Calculated properties

[DFT-PBE] hexagonal yttrium orthoaluminate (P6₃/mmc): volume = 12.1 Å³ per atom; vs experiment: volume 12.34 Å³/atom (diffraction)